Relaxed structures from a DFT study of interstitial Cr in ZrO2 (P21/c)

They can include metastable forms and reference structures, such as a clean host or a free molecule. Learned potentials proposed many of the starting structures, and made any amorphous part.

A periodic cell (CrO48Zr24, charge +3, atomic moments summing to 2.7 μB), relaxed in r2SCAN with forces of up to 0.21 eV/Å left:
73
Lattice="6.0144 -5.2253 -5.2696 6.0144 5.2253 -5.2696 3.4302 0 10.5104" pbc="T T T"
O 8.521 0.902 -7.049
Zr 10.201 -0.23 -6.745
Zr 7.307 -2.749 -6.398
Zr 7.35 2.421 -6.382
O 9.061 -1.765 -6.058
O 10.94 1.24 -5.341
O 11.413 -1.328 -5.158
O 6.287 -1.24 -5.21
O 6.341 4.032 -5.139
O 8.163 1.811 -4.454
O 8.087 -3.538 -4.42
Zr 9.945 2.755 -4.159
Zr 9.885 -2.356 -4.115
Zr 7.033 0.241 -3.815
Zr 12.113 0.19 -3.731
Zr 6.675 -5 -3.567
O 8.725 -0.835 -3.493
O 5.412 1.349 -2.771
O 5.255 -3.841 -2.674
O 10.527 1.329 -2.73
O 5.984 -1.417 -2.647
O 11.019 -1.345 -2.518
O 5.798 3.884 -2.495
O 7.639 -4.428 -1.783
Zr 4.555 -0.272 -1.805
O 7.651 0.81 -1.815
O 12.847 0.856 -1.822
O 2.559 0.828 -1.717
Zr 14.576 -0.205 -1.555
Zr 9.427 -0.221 -1.516
Zr 6.545 -2.847 -1.064
Zr 6.576 2.426 -1.123
O 8.291 -1.799 -0.856
O 8.27 3.435 -0.922
O 3.12 -1.577 -0.776
O 10.056 1.267 -0.12
O 5.493 -1.308 0.046
O 4.594 1.068 -0.044
O 10.587 -1.262 0.102
Cr 2.844 0.141 0.056
O 7.267 -3.486 0.836
O 7.131 1.768 0.773
O 12.39 1.76 0.789
Zr 9.001 -2.392 1.089
Zr 8.981 2.812 1.084
Zr 11.223 0.23 1.501
Zr 6.08 0.178 1.551
O 2.669 -0.772 1.707
O 7.823 -0.842 1.775
O 12.973 -0.837 1.801
O 7.832 4.347 1.784
O 9.69 -3.873 2.524
O 9.632 1.367 2.496
O 4.481 1.355 2.551
O 4.951 -1.347 2.711
O 10.133 -1.321 2.705
O 10.155 3.888 2.723
O 6.81 0.865 3.443
Zr 3.43 -0.173 3.742
Zr 8.554 -0.185 3.705
Zr 5.639 -2.838 4.151
Zr 5.648 2.403 4.168
O 7.377 -1.744 4.391
O 7.419 3.465 4.436
O 9.258 1.311 5.12
O 9.199 -3.934 5.168
O 4.078 1.258 5.164
O 4.528 -1.264 5.367
O 6.394 1.744 6.121
Zr 8.121 -2.411 6.269
Zr 8.097 2.835 6.333
Zr 5.19 0.195 6.78
O 6.979 -0.867 7.03

A periodic cell (CrO48Zr24, charge -2), relaxed in HSE06 with forces of up to 0.18 eV/Å left:
73
Lattice="6.0144 -5.2253 -5.2696 6.0144 5.2253 -5.2696 3.4302 0 10.5104" pbc="T T T"
O 8.481 0.788 -7.066
Zr 10.276 -0.198 -6.791
Zr 7.353 -2.82 -6.35
Zr 7.368 2.377 -6.362
O 9.103 -1.737 -6.092
O 10.972 1.266 -5.393
O 6.248 -1.24 -5.188
O 11.454 -1.209 -5.168
O 6.197 3.935 -5.157
O 8.073 1.798 -4.472
O 7.978 -3.276 -4.319
Zr 9.849 -2.276 -4.166
Zr 6.934 0.26 -3.757
Zr 12.082 0.269 -3.751
O 8.693 -0.729 -3.468
O 5.367 1.344 -2.763
O 10.558 1.369 -2.751
O 5.269 -3.859 -2.728
O 5.894 -1.369 -2.601
O 10.988 -1.343 -2.503
O 5.777 3.856 -2.499
O 7.656 -4.412 -1.797
O 7.678 0.89 -1.822
O 12.866 0.906 -1.84
O 2.522 0.859 -1.739
Zr 9.408 -0.186 -1.551
Zr 4.303 -0.262 -1.534
Zr 14.557 -0.23 -1.537
Zr 6.52 -2.841 -1.159
Zr 6.478 2.379 -1.078
O 3.155 -1.932 -0.984
O 8.307 -1.776 -0.872
O 8.209 3.474 -0.785
O 4.891 1.322 -0.124
O 10.073 1.273 -0.131
O 5.659 -1.363 0.012
O 10.562 -1.26 0.122
O 7.307 -3.532 0.779
Cr 3.338 0.484 0.811
O 7.236 1.72 0.798
O 12.398 1.731 0.802
Zr 3.885 -2.262 0.973
Zr 8.983 -2.389 1.078
Zr 8.934 2.817 1.105
Zr 5.977 0.159 1.502
Zr 11.226 0.214 1.516
Zr 0.838 0.195 1.56
O 7.787 -0.935 1.826
O 12.951 -0.866 1.789
O 7.777 4.328 1.844
O 2.535 -0.963 1.896
O 9.659 -3.889 2.499
O 4.396 1.319 2.475
O 9.638 1.337 2.49
O 10.115 -1.361 2.734
O 4.98 -1.342 2.804
O 10.113 3.881 2.755
O 6.795 0.893 3.423
Zr 8.522 -0.228 3.696
Zr 3.376 -0.248 3.756
Zr 5.626 -2.841 4.157
Zr 5.625 2.382 4.153
O 7.343 -1.719 4.455
O 7.322 3.491 4.452
O 9.179 -3.947 5.108
O 4.081 1.246 5.142
O 9.18 1.262 5.114
O 4.506 -1.27 5.412
O 6.368 1.736 6.088
Zr 8.133 -2.378 6.344
Zr 8.101 2.82 6.356
Zr 5.204 0.201 6.817
O 6.926 -0.874 7.049

A periodic cell (CrO48Zr24, charge -2, net moment 2 μB), relaxed in DD-RSH-CAM with forces of up to 0.17 eV/Å left:
73
Lattice="6.0144 -5.2253 -5.2696 6.0144 5.2253 -5.2696 3.4302 0 10.5104" pbc="T T T"
O 8.495 0.81 -7.089
Zr 10.253 -0.21 -6.776
Zr 7.345 -2.82 -6.363
Zr 7.387 2.384 -6.358
O 9.079 -1.73 -6.063
O 10.973 1.263 -5.403
O 6.234 -1.24 -5.184
O 11.469 -1.218 -5.18
O 6.197 3.967 -5.135
O 8.091 1.775 -4.48
O 7.977 -3.378 -4.368
Zr 9.858 -2.261 -4.159
Zr 6.946 0.268 -3.756
Zr 12.077 0.254 -3.755
Zr 6.782 -5.011 -3.678
O 8.651 -0.765 -3.426
O 5.388 1.373 -2.775
O 10.567 1.371 -2.766
O 5.275 -3.883 -2.736
O 5.88 -1.394 -2.61
O 10.983 -1.307 -2.487
O 5.767 3.891 -2.5
O 12.873 0.918 -1.864
O 7.661 -4.394 -1.839
O 2.522 0.897 -1.8
O 7.678 0.902 -1.826
Zr 4.326 -0.248 -1.603
Zr 9.392 -0.188 -1.546
Zr 14.544 -0.231 -1.547
Zr 6.517 -2.827 -1.136
Zr 6.474 2.384 -1.064
O 3.121 -1.888 -0.936
O 8.295 -1.772 -0.847
O 8.208 3.497 -0.79
O 4.912 1.31 -0.116
O 10.083 1.271 -0.142
O 5.664 -1.379 0.028
O 10.544 -1.271 0.133
O 7.311 -3.553 0.761
Cr 3.391 0.425 0.761
O 7.254 1.722 0.777
O 12.406 1.706 0.777
Zr 3.905 -2.285 0.981
Zr 8.974 -2.397 1.087
Zr 8.937 2.818 1.103
Zr 6.014 0.155 1.528
Zr 11.225 0.208 1.512
O 2.502 -0.915 1.837
O 12.933 -0.891 1.812
O 7.788 -0.962 1.856
O 7.769 4.314 1.853
O 9.653 -3.887 2.502
O 9.653 1.332 2.475
O 4.472 1.381 2.566
O 10.114 -1.36 2.741
O 4.951 -1.336 2.841
O 10.094 3.883 2.769
O 6.834 0.902 3.428
Zr 8.531 -0.222 3.706
Zr 3.376 -0.237 3.781
Zr 5.622 2.379 4.144
Zr 5.624 -2.845 4.151
O 7.339 -1.719 4.463
O 7.326 3.507 4.462
O 9.186 -3.949 5.116
O 9.199 1.275 5.109
O 4.086 1.235 5.153
O 4.491 -1.279 5.426
O 6.381 1.722 6.06
Zr 8.115 -2.375 6.323
Zr 8.093 2.822 6.343
Zr 5.2 0.209 6.816
O 6.898 -0.906 7.043

A periodic cell (CrO48Zr24, charge -1, net moment 1 μB), relaxed in DD-RSH-CAM with forces of up to 0.12 eV/Å left:
73
Lattice="6.0144 -5.2253 -5.2696 6.0144 5.2253 -5.2696 3.4302 0 10.5104" pbc="T T T"
O 8.486 0.835 -7.082
Zr 10.223 -0.225 -6.751
Zr 7.334 2.354 -6.383
Zr 7.286 -2.86 -6.332
O 9.071 -1.744 -6.049
O 10.948 1.269 -5.341
O 6.235 -1.256 -5.185
O 11.411 -1.244 -5.124
O 6.202 3.894 -5.126
O 8.131 -3.51 -4.467
O 8.143 1.717 -4.491
Zr 9.86 -2.375 -4.189
Zr 9.879 2.811 -4.19
Zr 6.972 0.205 -3.792
Zr 12.121 0.224 -3.72
Zr 6.713 -5.002 -3.581
O 8.697 -0.87 -3.457
O 10.545 1.348 -2.759
O 5.454 1.36 -2.824
O 5.185 -3.816 -2.631
O 5.976 -1.388 -2.595
O 10.98 -1.348 -2.511
O 5.739 3.858 -2.456
O 7.709 0.878 -1.859
O 12.864 0.91 -1.851
O 7.663 -4.339 -1.822
O 2.643 0.877 -1.842
Zr 4.45 -0.194 -1.661
Zr 9.41 -0.225 -1.543
Zr 14.621 -0.192 -1.52
Zr 6.48 -2.815 -1.089
Zr 6.548 2.398 -1.122
O 3.052 -1.762 -0.828
O 8.24 -1.728 -0.807
O 8.235 3.529 -0.826
O 5.045 1.327 -0.152
O 10.085 1.266 -0.159
Cr 2.495 -0.02 -0.07
O 5.487 -1.308 0.094
O 10.547 -1.269 0.108
O 7.285 -3.522 0.786
O 7.31 1.721 0.768
O 12.362 1.747 0.789
Zr 8.983 -2.394 1.08
Zr 8.988 2.849 1.083
Zr 6.072 0.23 1.487
Zr 11.218 0.217 1.502
O 2.585 -0.868 1.753
O 7.756 -0.906 1.811
O 12.931 -0.879 1.819
O 7.808 4.321 1.848
O 9.671 -3.907 2.481
O 4.492 1.337 2.469
O 9.65 1.352 2.462
O 10.06 -1.351 2.701
O 4.922 -1.335 2.725
O 10.149 3.878 2.743
O 6.823 0.904 3.376
Zr 3.389 -0.185 3.704
Zr 8.529 -0.237 3.692
Zr 5.656 2.399 4.138
Zr 5.642 -2.836 4.153
O 7.327 -1.7 4.443
O 7.34 3.509 4.461
O 9.229 1.243 5.086
O 4.087 1.27 5.102
O 9.033 -3.919 5.203
O 4.526 -1.251 5.375
O 6.402 1.708 6.027
Zr 8.128 -2.406 6.346
Zr 8.089 2.837 6.341
Zr 5.24 0.203 6.783
O 6.956 -0.881 7.053
